First-principles data

tetragonal KCN (potassium cyanide) (space group I4mm) was studied in HSE, where its calculated smallest direct gap equals 6.64 eV.
trigonal Yb2O2Se (ytterbium oxide selenide) (space group P-3m1) was studied in r²SCAN (remark: the magnetic order is undecided), where its largest atomic magnetic moment equals 0.82 Bohr magnetons, its magnetic polarization J equals 0.25 T, its magnitude of the spin polarisation P at the Fermi energy equals 84 % and its E(lowest non-FM order) − E(FM) equals 4 meV per magnetic atom. In experiments on it, the ordered moment is 1.6 μB (for Yb, 1.5 K).
Within the RPA on the volume (on PBEsol's orbitals), tetragonal CsIBr (space group I4/mmm) is found to have a V_RPA of 48.23 Å^3/atom.
Within r2SCAN+U+rVV10 fit to orders, Monte Carlo, tetragonal FeNiRb2Cl6 (space group P4/mmm) is found to have a Néel point from a spin-model fit to magnetic orders of 258 K.
Within r2SCAN+D4, (C4H4N2)(C2Cl2) (space group Pmmm) is found to have an enthalpy of formation of 0.25 eV/atom.
Within GGA-PBE, cubic Ir4HfLu3 (space group Im-3m) is found to have a calculated density of 16.39 g cm⁻³, a ΔE vs. competing phases of 23 meV atom⁻¹, a crystal binding energy relative to isolated atoms of 6.92 eV/atom and an electronic density of states at the Fermi level N(EF) of 0.74 per eV per atom.
hexagonal VB2 (vanadium diboride) (space group P63/mmc) was studied in GGA-PBE, where its V/N equals 8.3 Å^3/atom. As measured, VB2 (P6/mmm) has a volume of 7.82 Å³/atom (diffraction).
tetragonal Fe12Sc (space group I4/mmm) was studied in r²SCAN, where its largest atomic magnetic moment equals 2.89 Bohr magnetons, its magnetic polarization J equals 2.13 T, its magnitude of the spin polarisation P at the Fermi energy equals 46 % and its E(lowest non-FM order) − E(FM) equals 186 meV per magnetic atom.
Within r2SCAN+rVV10, orthorhombic LaTeBr (space group Pmmn) is found to have an energy cost of exfoliation per unit area (ΔE_exf) of 12.6 meV/Å².
rhombohedral Cr3AlZn2O8 (space group R-3m) was studied in r²SCAN, where its V/N equals 10.1 Å^3/atom.
SrCdO2 (space group Pmmn) was studied in HSE, where its V/N equals 14.9 Å^3/atom.
Within r²SCAN, tetragonal Ru2YbP2 (space group I4/mmm) is found to have a calculated energy gap of 0.00 eV.
Within PBEsol+DMFT at 600 K, paramagnetic, cubic Ta2MnN4 (space group Fd-3m) (double counting: following, kelvin: 600) is found to have a band gap of the paramagnetic state from DMFT of 0.5 eV, a largest long-lived local moment of the paramagnet along a single axis from dynamical mean-field theory of 4.7 Bohr magnetons and a largest instantaneous local magnetic moment along one axis from DMFT of 4.69 Bohr magnetons.
NbSBr (space group R3m) was studied in optB86b-vdW, where its magnetic moment equals 0.00 Bohr magnetons per atom.
PrBeAl2 (space group Cmcm) was studied in r²SCAN (remark: 4f moments left out), where its magnetic moment equals 0.00 Bohr magnetons per atom.
tetragonal AlZn2CuSe4 (space group I-4) was studied in HSE, where its calculated energy gap equals 2.25 eV.